Calculated properties

At the DFT (r2SCAN) level, Sr4CdInSi2 in Pmm2, no. 25 (superlattice period 2 + 2) shows a density of 4.113 g/cm³, a mean distance to the nearest neighbour of 3.064 Å, a lattice constant a of 4.490 Å, a lattice constant b of 4.763 Å, a lattice constant c of 23.93 Å and a mean distance from In to its 2 nearest neighbours of 2.773 Å.
When BaCuSeF (P4/nmm) is measured, a = 4.239, c = 9.122 Å. At the DFT (PBEsol) level, BaCuSeF in P4/nmm, no. 129 shows a density of 6.320 g/cm³, a mean distance to the nearest neighbour of 2.552 Å, a lattice constant a of 4.168 Å, a lattice constant c of 9.040 Å and a mean distance from Ba to its 4 nearest neighbours of 2.603 Å.
Experimentally, YN (Fm-3m) has a density of 5.9 g/cm³ and a = 4.894 Å (B1). According to DFT (r2SCAN), rock-salt YN has a density of 5.823 g/cm³, a mean distance to the nearest neighbour of 2.448 Å, a lattice constant a of 4.896 Å and a mean distance from Y to its 6 nearest neighbours of 2.448 Å.
According to DFT (r2SCAN), ZrTaV2GeSi in P4mm, no. 99 (superlattice period 1 + 1) has a density of 8.387 g/cm³, a mean distance to the nearest neighbour of 2.592 Å, a lattice constant a of 3.625 Å, a lattice constant c of 7.155 Å, a mean distance from Ta to its 5 nearest neighbours of 2.698 Å and a mean distance from Zr to its 5 nearest neighbours of 2.698 Å.
At the DFT (r2SCAN) level, Nb2V2PdIn in Cmm2, no. 35 (superlattice period 2 + 2) shows a density of 8.614 g/cm³, a mean distance to the nearest neighbour of 2.655 Å, a lattice constant a of 3.368 Å, a lattice constant b of 13.72 Å, a lattice constant c of 8.491 Å and a mean distance from Nb to its 14 nearest neighbours of 2.980 Å.
According to DFT (r2SCAN), ZrSnSi2O8 in I-4, no. 82 (superlattice period 1 + 1) has a density of 5.553 g/cm³, a mean distance to the nearest neighbour of 1.730 Å, a lattice constant a of 4.705 Å, a lattice constant c of 10.65 Å, a mean distance from Zr to its 8 nearest neighbours of 2.208 Å and a mean distance from Sn to its 8 nearest neighbours of 2.204 Å.
At the DFT (PBEsol) level, Fe3Ni3C2 in P312, no. 149 (superlattice period 2 + 2) shows a density of 7.957 g/cm³, a mean distance to the nearest neighbour of 1.877 Å, a lattice constant a of 4.562 Å, a lattice constant c of 8.513 Å, a mean distance from Fe to its 2 nearest neighbours of 1.895 Å and a mean distance from Ni to its 2 nearest neighbours of 1.867 Å.
At the DFT (PBEsol) level, Mn2CoRhZn4 in P4/mmm, no. 123 (superlattice period 2 + 2) shows a density of 8.643 g/cm³, a mean distance to the nearest neighbour of 2.602 Å, a lattice constant a of 3.705 Å, a lattice constant c of 14.93 Å, a mean distance from Co to its 12 nearest neighbours of 2.602 Å and a mean distance from Rh to its 12 nearest neighbours of 2.650 Å.